Within r2SCAN+rVV10, cubic LuIn [Pm-3m, #221] is found to have an equilibrium crystal shape (ECS) elongation of 1, a Wulff shape flatness of 1, a Wulff-averaged surface energy of 1.145 J/m^2, a 5 nm particle formation energy of -0.274 eV/atom and a Wulff crystal sphericity of 0.95.

Within HSE06 with spin-orbit coupling where it matters, over all directions, monoclinic Ca7CdNb16O32 [Cm, #8] (carriers: electrons) is found to have an electron effective mass of 3.38 m0.

Within HSE06, with the vacuum from r2SCAN+rVV10, the trigonal CuScTeS (11-20) surface [P3m1, #156] is found to have a HSE06 ionization potential of the most stable surface of 4.69 eV and an electron affinity χ calculated with HSE06 of 3.53 eV.

Within r2SCAN meta-GGA, tetragonal Mn7ZnN2 [P4/mmm, #123] is found to have a total magnetic moment per atom of 1.15 Bohr magnetons per atom.

trigonal AuGaS2 [P3m1, #156] was studied in r2SCAN meta-GGA, where its total magnetic moment per atom equals 0.00 Bohr magnetons per atom.

Within HSE06 hybrid DFT, rhombohedral Mg2NCl [R-3m, #166] is found to have a theoretical bandgap of 3.67 eV.

The (120) surface of BaPt2Ga3 [Cmcm] was studied in r2SCAN meta-GGA, where its γ_surf equals 0.84 J/m^2.

Within r2SCAN meta-GGA, AlTi4N3 MAX phase is found to have a r2SCAN electron-phonon resistivity at room temperature in the lowest-resistivity direction of 43.94 micro-ohm cm, a r2SCAN electrical resistivity anisotropy ratio (max/min) of 1.05, a phonon-limited resistivity at 77 K from the Ziman formula (r2SCAN) of 2.60 micro-ohm cm, a r2SCAN phonon-limited TCR at room temperature of 0.464 % per K, a Drude momentum relaxation time at room temperature calculated with r²SCAN of 39.3 fs and a ħω_p (r²SCAN) of 1.66 eV.

Within r2SCAN+rVV10, neutral V_Cd in chalcopyrite CdSnP2 is found to have a vacancy-induced change in total magnetic moment of 0.00 Bohr magnetons.

Within G0W0 from r2SCAN, In4Sn3O12 [P-1] is found to have a theoretical electronic energy gap Eg in the G0W0 approximation of 3.14 eV. When In4Sn3O12 (alloy, R-3) is measured, the optical gap is 3.8 eV (film, UV absorption edge).

pyrite-type RhTe2 was studied in r2SCAN+rVV10, where its formation enthalpy equals -0.45 eV/atom.

the hexagonal HfZrAu2Ga2 (0001) surface [P-6m2, #187] was studied in r2SCAN meta-GGA, where its γ_surf equals 1.74 J/m^2.